| compound | space group | case | method | calculated band gap Eg [eV] | experimental value |
|---|---|---|---|---|---|
| BaAlInSe2Te2 | Ama2 | - | hybrid DFT (HSE06) | 2.55 | - |
| Nb3WS8 | R-3m | - | GFN1-xTB (tight binding) | 0.00 | - |
| yttrium gallium nitride (YGa3N4) | Pmm2 | in the unit cell of InGa3N4 | hybrid DFT (HSE06) | 2.84 | - |
| Y2PtO2 | I4/mmm | - | MS2 | 0.00 | - |
| Be2Mg2Se3Te | R3m | +2% uniaxial strain along [1-100] | hybrid DFT (HSE06) | 1.95 | - |
| intermetallic CaMgAu2Al | F222 | - | hybrid DFT (HSE06) | 0.00 | - |
| intermetallic LaScRh | P4/nmm | - | DFT (PBEsol) | 0.00 | - |
| Re | Pm-3n | - | DFT (LDA) | 0.00 | Re (P63/mmc): band gap = 0 eV (a metal, no gap) |
| ordered CdSe0.25Te0.75 | P3m1 | - | DD-r2SCANH | 1.51 | - |
| Au2GeTe3 | Imm2 | - | DFT (r2SCAN) | 0.00 | - |
| cesium yttrium zinc selenide (CsYZnSe3) | Cmcm | in the unit cell of CsYCdSe3 | r2SCAN50 | 5.67 | unstrained CsYZnSe3 (Cmcm): band gap = 2.29 eV ((001) face, optical) |
| intermetallic WCu3 | Pmm2 | in the unit cell of WAl3 | r2SCAN+D3(BJ)-ATM | 0.00 | - |